compound & space group & case & theory & remark & result & experiment \\
\hline
CdPbSe$_3$Sn & I4mm & in the unit cell of PbSnZnSe$_3$ & PBEsol & - & density of states within about 0.2 eV of the Fermi energy 0.086 states/eV per atom & - \\
AlGaPtSc$_4$Zn & R3m & - & rev-vdW-DF2 & - & density of states within about 0.2 eV of the Fermi energy 0.568 states/eV per atom & - \\
Co$_2$GaV & Pm$\bar{3}$m & - & r2SCAN & doubtful: it includes the strain energy of another functional's geometry & E$_f$ -0.3 eV atom⁻¹ & Co2GaV (Fm-3m): formation enthalpy = -0.2943 eV/atom (powder, 298 K, high-temperature direct synthesis calorimetry) \\
Ag2InBiI6 & R3, rhombohedral & using the K2InBiI6 cell parameters & r2SCAN & - & harmonic average of the effective mass of holes over crystal directions 0.685 m0 & - \\
As$_2$Ca$_2$Cl$_2$OTi$_2$ & I4/mmm & biaxially strained by +1.5% in the (001) plane & r2SCAN & - & density of states within about 0.2 eV of the Fermi energy 0.247 states/eV per atom; spin polarization near the Fermi level 60.51 %; maximum site-projected spin moment 0.705 μB & - \\
CuHfSi & Pnma & - & PBEsol & - & density of states within about 0.4 eV of the Fermi energy 0.415 states/eV per atom & - \\
HfMo$_2$O$_{10}$Ti & P$\bar{1}$ & - & PBEsol & - & Hill shear modulus 24.45 GPa; Young's modulus (Voigt–Reuss–Hill average) 59.77 GPa; Voigt-Reuss-Hill Poisson ratio ν$_{VRH}$ 0.223; aggregate compressional wave velocity V$_P$ 3.976 km s⁻¹; polycrystalline transverse sound velocity 2.375 km s⁻¹ & - \\
SrTlB2O6 & R-3 & - & r2SCAN-L & - & atomic volume 13 Å^3/atom & - \\
Ga$_5$In$_2$N$_6$Sb & R3m & - & PET-OMat-S (machine-learned potential) & - & C$_{11}$ 195.2 GPa; C$_{12}$ 70.41 GPa; C$_{13}$ 22.42 GPa; C$_{33}$ 126.6 GPa; C$_{44}$ -0.06 GPa & - \\
Li$_2$Se$_3$U & C2/m & - & PBEsol & - & E$_f$ -1.2 eV atom⁻¹ & - \\
F$_6$RbRuTl & F$\bar{4}$3m & in the unit cell of KTlRuF$_6$ & SOGGA11 & - & net magnetization 0.2 μB per atom & - \\
orthorhombic BaO$_3$Si & - & external pressure of 3 GPa & PBEsol & - & average electron effective mass 0.42 m0 & - \\